First-principles data

(110) L10 FeNi surface (P4/mmm), film thickness 7.0 Å
functional: LDA
E<sub>vac</sub> − E<sub>F</sub>: 4.69 eV

(0001) 4H-Ag surface, film thickness 16.9 Å
functional: PBE
E<sub>vac</sub> − E<sub>F</sub>: 4.40 eV
expt.: Ag (phase not stated): work function 4.64 eV (one particular crystal face)

(0001) D019 GaTi<sub>3</sub> surface (P6<sub>3</sub>/mmc), film thickness 20.7 Å
functional: PBEsol
E<sub>vac</sub> − E<sub>F</sub>: 4.20 eV

(11-20) AlB2-type VB<sub>2</sub> surface, film thickness 7.5 Å
functional: MS2
E<sub>vac</sub> − E<sub>F</sub>: 5.16 eV
expt.: VB2 (P6/mmm): work function 3.98 eV (extrapolated to 0 K from linear high-temperature dependence)

(100) SnWO<sub>4</sub> surface (Cmmm), film thickness 3.4 Å
functional: RPBE
remark: doubtful
E<sub>vac</sub> − E<sub>F</sub>: 6.75 eV

SnCuO<sub>2</sub> (P4mm), atomically thin sheet, 1L
functional: LDA+U
E<sub>vac</sub> − E<sub>F</sub>: 5.49 eV

(100) PdPtTi<sub>2</sub>Si<sub>2</sub> surface (Pmn2<sub>1</sub>), film thickness 3.8 Å
functional: PBE
E<sub>vac</sub> − E<sub>F</sub>: 4.47 eV

(11-20) AlNb surface (P-6m2), film thickness 5.9 Å
functional: PBE
E<sub>vac</sub> − E<sub>F</sub>: 3.94 eV

(001) rock salt YAs surface, film thickness 8.7 Å
functional: r²SCAN
E<sub>vac</sub> − E<sub>F</sub>: 3.86 eV

(010) AgMo<sub>4</sub> surface (Fmmm), film thickness 8.8 Å
functional: LDA
E<sub>vac</sub> − E<sub>F</sub>: 4.95 eV

(11-20) MoHfN<sub>2</sub> surface (P-6m2), film thickness 7.3 Å
functional: PBEsol
E<sub>vac</sub> − E<sub>F</sub>: 4.09 eV

Co2NiSi6 (P-3m1), (11-20) surface, 3.8 Å film
functional: PBEsol
E<sub>vac</sub> − E<sub>F</sub>: 4.78 eV

MnTe2, (001) film, about 8 Å thick, with Ti for the outermost Mn
functional: PBE
E<sub>vac</sub> − E<sub>F</sub>: 4.88 eV

(110) WTa surface (Pm-3m), film thickness 6.9 Å
functional: PBE
E<sub>vac</sub> − E<sub>F</sub>: 4.74 eV

(001) cubic TiC surface, film thickness 12.9 Å
functional: PBE
E<sub>vac</sub> − E<sub>F</sub>: 4.52 eV
expt.: work function 3.8 eV ((001) face, experiment quoted from Oshima et al.)

(001) NiRuGeSi surface (P2<sub>1</sub>), film thickness 4.7 Å
functional: PBEsol
E<sub>vac</sub> − E<sub>F</sub>: 4.89 eV

(11-20) TaP surface (P-6m2), film thickness 9.9 Å
functional: PBEsol
E<sub>vac</sub> − E<sub>F</sub>: 4.22 eV

PdNiGeSi (Pmn21), (100) surface, 6.8 Å film
functional: AM05
E<sub>vac</sub> − E<sub>F</sub>: 4.37 eV

Al<sub>3</sub>Li, (100) slab, ~10 Å thick, outermost Al replaced by Mg
functional: PBE
E<sub>vac</sub> − E<sub>F</sub>: 3.82 eV

(010) ordered W<sub>0.5</sub>Mo<sub>0.5</sub> surface (Cmme), film thickness 6.7 Å
functional: PBEsol
E<sub>vac</sub> − E<sub>F</sub>: 4.86 eV

ReMoS<sub>4</sub> (Pmmn), atomically thin sheet, 4L
functional: r²SCAN
E<sub>vac</sub> − E<sub>F</sub>: 4.52 eV

HfTaNbC3 (Imm2), (100) surface, 9.5 Å film
functional: r²SCAN
E<sub>vac</sub> − E<sub>F</sub>: 3.72 eV

(111) L12 Al<sub>3</sub>Hf surface, film thickness 7.0 Å
functional: r²SCAN
E<sub>vac</sub> − E<sub>F</sub>: 4.53 eV

(10-10) FeCo surface (R-3m), film thickness 3.6 Å
functional: PBEsol
E<sub>vac</sub> − E<sub>F</sub>: 4.67 eV

(110) Mo<sub>6</sub>Ti surface (C2/m), film thickness 8.6 Å
functional: r²SCAN
E<sub>vac</sub> − E<sub>F</sub>: 4.26 eV

NiHf, (010) slab, ~15 Å thick, outermost Hf replaced by Zr
functional: PW91
E<sub>vac</sub> − E<sub>F</sub>: 3.57 eV

CoSi<sub>2</sub>, (111) slab, thickness ≈ 9 Å
functional: PBEsol
E<sub>vac</sub> − E<sub>F</sub>: 5.20 eV

In<sub>2</sub>Bi<sub>2</sub>As<sub>3</sub>Br<sub>3</sub> (Cm), atomically thin sheet, 3L
functional: r2SCAN+D4
remark: doubtful
E<sub>vac</sub> − E<sub>F</sub>: 5.41 eV

(11-20) SnPbTe<sub>2</sub> surface (R-3m), film thickness 6.8 Å
functional: PBE
E<sub>vac</sub> − E<sub>F</sub>: 4.41 eV

AlZr<sub>3</sub>, (111) slab, thickness ≈ 8 Å
functional: PBE
E<sub>vac</sub> − E<sub>F</sub>: 4.01 eV

(100) WZrTe<sub>8</sub> surface (P422), film thickness 13.2 Å
functional: PBE
E<sub>vac</sub> − E<sub>F</sub>: 4.74 eV

(100) Ni<sub>2</sub>CoSi<sub>6</sub> surface (Immm), film thickness 5.7 Å
functional: PW91
E<sub>vac</sub> − E<sub>F</sub>: 4.84 eV